| Compound | Symmetry | Case | Method | Remark | Result | experiment |
|---|---|---|---|---|---|---|
| Hf1 Pt1 Te4 | P2/m | - | rev-vdW-DF2 | - | crystallographic density Dx 8.634 g/cc; average distance from each atom to its closest neighbor 2.775 Å; cell length a 6.308 Å; lattice constant b 4.016 Å; length of lattice vector c 6.713 Å; interaxial angle β in the conventional cell 91.50 degrees | - |
| Na1 Sb1 | P4/mmm | - | PBE+D3 | - | average DOS within approximately ±0.2 eV of the Fermi level 0.307 states/eV per atom; average Fermi velocity 11.74 10⁵ m/s | - |
| NaBiS2 | I41/amd | +1% biaxial strain in the (001) plane | PBEsol | - | cell length a 5.678 Å; length of lattice vector c 11.56 Å; crystallographic density Dx 5.276 g/cc; average distance from each atom to its closest neighbor 2.803 Å; shortest Bi–neighbor distance in the first coordination shell 2.791 Å; maximum first-shell Bi–neighbour separation r_max 2.841 Å | - |
| Mo3 S8 Ta1 | P-6m2 | - | r2SCAN+D3(BJ) | - | cell length a 3.209 Å; length of lattice vector c 24.58 Å; crystallographic density Dx 5.495 g/cc; average distance from each atom to its closest neighbor 2.417 Å; shortest Ta–neighbor distance in the first coordination shell 2.440 Å; maximum first-shell Ta–neighbour separation r_max 2.440 Å | - |
| hafnium diselenide (HfSe2) | - | sheet, lattice parameters set to HfS2 values | PBE | - | theoretical minimum vertical band gap 1.381 eV | - |
| As3 Li4 Mn4 P1 | P4mm | - | r²SCAN | - | net magnetic moment μ 0.00 μB per atom | - |
| S4 W1 Zr1 | C2 | - | MACE-MPA-0 (machine-learned potential) | - | enthalpy of formation -0.68 eV atom⁻¹ | - |
| Ba1 O6 Pb1 Sn2 | Pmm2 | - | SevenNet-l3i5 (machine-learned potential) | - | lowest ω_opt(Γ) (< 0 if imaginary) 35.33 cm-1 | - |
| In2 O5 P1 | P-1 | - | HSE06@PBE | - | theoretical electronic band gap 3.26 eV | - |
| Ga4 S1 Se2 Te1 | P3m1 | P3m1 atomic arrangement with 25% mixed pairs | LDA | - | electron band mass 0.09 m_e | - |
| ordered LiCl0.8Br0.2 | R-3m | - | PBE | - | lowest ω_opt(Γ) (< 0 if imaginary) 53.92 cm-1 | - |
| high-temperature clinoenstatite (magnesium metasilicate) | - | - | LDA | - | structural energy difference relative to the Pbcn form 0.920 meV atom⁻¹ | - |
| O1 Zr3 | R-3c | - | PBEsol | doubtful | average DOS within approximately ±0.2 eV of the Fermi level 0.448 states/eV per atom | - |
| C1 Pb1 Si3 | C2/m | at p = 2 GPa | rev-vdW-DF2 | - | average DOS within approximately ±0.2 eV of the Fermi level 0.214 states/eV per atom | - |
| ScInN2 | P3m1 | - | PET-OMat-S+D3(BJ) (machine-learned potential) | - | bulk elastic modulus 185 GPa | - |
| Ge1 O4 Zn3 | R3m | - | r2SCAN+rVV10 | - | theoretical electronic band gap 0.59 eV | - |
| Hf1 O1 Se1 | - | sheet | LDA | doubtful | EA 3.22 eV | - |
| ordered W0.5Mo0.5Si2 | C2/m | - | PW91 | - | average DOS within approximately ±0.2 eV of the Fermi level 0.081 states/eV per atom | - |
| Al1 N1 P1 Sb1 | P3m1 | - | LDA | doubtful | average DOS within approximately ±0.2 eV of the Fermi level 0.056 states/eV per atom | - |
| iridium ditelluride (IrTe2) | P-3m1 | +1.5% axial strain in the [11-20] direction | PBE+D3(BJ) | - | volume per atom 23.8 A^3/atom | unstrained IrTe2 (C2): volume 23.77 Å³/atom (100 K, diffraction) |
| Br3 Cs2 I3 Sn1 | R3m | biaxially strained by +2% in the (11-20) plane | PBEsol | - | strain energy 1.827 meV atom⁻¹; average in-plane stress (tensile positive) 0.374 GPa | - |
| Nb1 Se4 W1 | C2/m | biaxially strained by +1% in the (100) plane | r²SCAN | doubtful | average DOS within approximately ±0.4 eV of the Fermi level 0.427 states/eV per atom | - |
| silicon carbide (SiC) | P3m1 | at p = 1 GPa | rev-vdW-DF2 | - | average DOS within approximately ±0.2 eV of the Fermi level 0.180 states/eV per atom | - |
| ordered Sn0.5Ge0.5O | Cmc21 | - | rev-vdW-DF2 | - | cell length a 4.700 Å; lattice constant b 4.902 Å; length of lattice vector c 11.45 Å; crystallographic density Dx 5.621 g/cc; average distance from each atom to its closest neighbor 1.985 Å | - |
| SnGe4STe4 | R3m | +1.5% biaxial strain in the (11-20) plane, other dimensions held | PBE | - | theoretical electronic band gap 0.55 eV | - |
| Ta2CN | P3m1 | - | PBEsol | - | crystallographic density Dx 12.15 g/cc; average distance from each atom to its closest neighbor 2.027 Å; cell length a 3.231 Å; average nearest-neighbor distance at the 4-coordinate Ta site 2.062 Å | - |
| Cr4 Mg1 Ni1 O8 | F-43m | - | PBEsol | - | cell length a 8.289 Å; crystallographic density Dx 4.886 g/cc; average distance from each atom to its closest neighbor 1.971 Å; shortest O–neighbor distance in the first coordination shell 1.969 Å; maximum first-shell O–neighbour separation r_max 1.977 Å | - |
| B31 nickel monosilicide | - | - | r²SCAN | - | volume per atom 11.9 A^3/atom | volume 12.15 Å³/atom (diffraction) |
| Cr4 O9 Sb2 | Pbam | - | r²SCAN | - | net magnetic moment μ 0.80 μB per atom | - |
| wurtzite gallium phosphide | P63mc | - | LDA | - | theoretical electronic band gap 1.11 eV | GaP (P63mc): band gap 2.19 eV (nanostructure, film, 10 K, photoluminescence excitation) |
| Hf1 O5 W1 | C2 | biaxially strained by +1.2% in the (100) plane | SCAN | - | theoretical electronic band gap 2.64 eV | - |
| ordered SnS1.5Se0.5 | P3m1 | biaxially strained by -2% in the (0001) plane | PET-OMat-S+D3(BJ) (machine-learned potential) | - | volume per atom 22.9 A^3/atom | - |